First-principles data

PbSe in #221
functional: LAK
near-Fermi-level density of states (DOS, window half-width ≈ 0.2 eV): 0.196 states/eV per atom
Fermi-surface average of v_F: 4.151 10⁵ m/s

HfSn3O8 in #121
functional: HSE06@PBE
calculated minimum vertical band gap: 3.635 eV

TaW2MoS8 in P-6m2, -0.5% biaxial strain in the (0001) plane
functional: PBE+D3(BJ)
near-Fermi-level density of states (DOS, window half-width ≈ 0.4 eV): 0.174 states/eV per atom
strain-induced change in total energy: 0.961 meV atom⁻¹
⟨σ_∥⟩ (tension positive): -1.474 GPa

Al3P2As in P3m1, -3.6% biaxial strain in the (0001) plane, other dimensions held
functional: PET-OMAD-S (machine-learned potential)
strain-induced change in total energy: 35.47 meV atom⁻¹
⟨σ_∥⟩ (tension positive): -8.007 GPa

Cr3TaCN3 in P3m1, +0.8% uniaxial strain along [0001]
functional: PBEsol
mean ε_trans: -0.205 %

AgCuCl2 in #156, biaxially strained by +3.6% in the (0001) plane
functional: GFN1-xTB (tight binding)
electron effective mass m*: 0.70 mₑ

TiZrC2 in P4/mmm
functional: PBEsol
near-Fermi-level density of states (DOS, window half-width ≈ 0.2 eV): 0.158 states/eV per atom
Fermi-surface average of v_F: 4.832 10⁵ m/s

ScIn3C3 in #187
functional: PET-OMat-S (machine-learned potential)
lowest optical-branch frequency at the BZ center (negative for an imaginary mode): 45.41 1/cm

HfWCN in P3m1
functional: PBEsol
near-Fermi-level density of states (DOS, window half-width ≈ 0.2 eV): 0.369 states/eV per atom
Fermi-surface average of v_F: 3.627 10⁵ m/s

Sr3Mn2P2As2 in C2/c
functional: PBE
net magnetic moment μ: 0.00 μB per atom

WS2 in #194, uniaxial [1-100] strain of +0.75%
functional: PET-OMat-S+D3(BJ) (machine-learned potential)
strain-induced change in total energy: 0.652 meV atom⁻¹
stress along the uniaxial loading direction (positive for tension): 1.595 GPa

Ni8GeSi3 in #44
functional: MACE-MPA-0 (machine-learned potential)
atomic volume: 11.2 Å^3/atom

H2FeO2, free-standing 2D crystal, +0.5% in-plane biaxial strain
functional: PBEsol
work function φ: 1.54 eV

ScGa2AlO6 in #146
functional: SevenNet-0 (machine-learned potential)
remark: without LO-TO splitting
highest Γ-point phonon frequency: 661 1/cm

YInGaSb3 in C2/m
functional: PET-OMat-S (machine-learned potential)
G_Hill: 12.18 GPa
E_Hill: 33.25 GPa
VRH Poisson's ratio: 0.365
isotropic aggregate V_P: 2.979 km s⁻¹
transverse acoustic velocity v_T in polycrystalline form: 1.375 km s⁻¹
θ_D from elastic constants: 152.9 K

PrN2 in #225, pressure: 6 GPa
functional: PET-OMat-S (machine-learned potential)
atomic volume: 15.9 Å^3/atom

Li2Mg in #63
functional: PET-OMat-S (machine-learned potential)
bulk elastic modulus: 20 GPa

gamma-CuTi-type TiAg
functional: LAK
atomic volume: 18.0 Å^3/atom
experimental value: TiAg (P4/mmm): volume 17.17 Å³/atom (diffraction)

Cu2GaScSe4 in #82
functional: PET-OMat-S (machine-learned potential)
E_f: -0.71 eV per atom

wurtzite MgTe
functional: PET-OMat-S (machine-learned potential)
atomic volume: 34.5 Å^3/atom
experimental value: volume 33.00 Å³/atom (diffraction)

hexagonal close-packed Re
functional: PBEsol
remark: without LO-TO splitting
highest Γ-point phonon frequency: 116 1/cm

BaSrHf2O6 in Fm-3m
functional: PBEsol
remark: doubtful: it includes the strain energy of another functional's geometry
E_f: -3.47 eV per atom

In4TeSeS2 in #156
functional: optB86b-vdW
E_f: -0.47 eV per atom

Ir5B4 in #194, biaxially strained by +2% in the (0001) plane
functional: PBEsol
near-Fermi-level density of states (DOS, window half-width ≈ 0.4 eV): 0.404 states/eV per atom
⟨σ_∥⟩ (tension positive): 6.018 GPa